DFT results

- L10 NiFe, under biaxial strain of -1% in the (001) plane: r²SCAN net magnetization 1.7 μB per atom [measured: unstrained Fe0.5Ni0.5 (alloy, Fm-3m): saturation moment per atom = 1.69 μB (experimental value quoted from Swartzendruber et al.)]
- TiTaNb2N4 (space group R-3m, #166): LAK calculated bandgap energy 0.0 eV